Calculated properties

HSE06 run on VMo4S4Se6 (P3m1) finished: net moment = 0.08 μB/atom
PBEsol run on EuSe2 (P4/nmm) finished: net moment = 2.11 μB/atom; vs experimental value: EuSe2 (tetragonal, I4/mcm): saturation moment per atom 2.333 μB (single crystal, in a saturating field, 2 K, isothermal magnetisation)